Calculated properties

ScTiAl2O6 in R3 was studied in DFT-PBEsol, where its enthalpy of formation equals -3.14 eV per atom.
ScCd3MnO6 in R-3c was studied in PBE+U, where its enthalpy of formation equals -1.90 eV per atom.
Within AM05, MnFeCo3Ni3 in P4mm (remark: doubtful: it includes the strain energy of another functional's geometry) is found to have an enthalpy of formation of -0.01 eV per atom.
huntite-type GdGa3B4O12 was studied in DFT-PBE, where its enthalpy of formation equals -2.36 eV per atom.
Within DFT-PBEsol, NbAl5 in P6_322, No. 182 (remark: doubtful: it includes the strain energy of another functional's geometry) is found to have an enthalpy of formation of -0.21 eV per atom.
V4MnO10 in C2/m was studied in PBE+U, where its enthalpy of formation equals -2.31 eV per atom.
magnesium titanium trioxide in R3m, No. 160 was studied in PW91 (remark: doubtful: it includes the strain energy of another functional's geometry), where its enthalpy of formation equals -2.70 eV per atom. In the lab, MgTiO3 (R-3) shows a formation enthalpy of -1570 kJ/mol (298 K, Kubaschewski's thermochemical tables).
Ge2SbAlTe5 in P3m1, No. 156 was studied in optB86b-vdW (remark: doubtful: it includes the strain energy of another functional's geometry), where its enthalpy of formation equals -0.18 eV per atom.
ordered Mg2BiBr0.5Cl0.5 in P2/m, No. 10 was studied in PBE+D3 (remark: doubtful: it includes the strain energy of another functional's geometry), where its enthalpy of formation equals -0.71 eV per atom.
Within DFT-PBEsol, Ag2H6SeSO10 in P1, No. 1 is found to have an enthalpy of formation of -0.93 eV per atom.
Within DFT (LDA), Hg2ZnTe3 in Imm2, No. 44 (remark: doubtful: it includes the strain energy of another functional's geometry) is found to have an enthalpy of formation of -0.18 eV per atom.
TaMo5 in P2/m, No. 10 was studied in PET-MAD-S 1.6 (machine-learned potential), where its enthalpy of formation equals -0.06 eV per atom.